| Compound | Space group | Case | observed | Theory | Result |
|---|---|---|---|---|---|
| LiGe | Immm | - | LiGe (I41/a): volume = 17.23 Å³/atom (293 K, diffraction) | DFT-PBEsol | volume 19.1 Å³/atom |
| SnGeBi4Te8 | - | sheet | - | DFT-PBE | theoretical band gap 0.16 eV |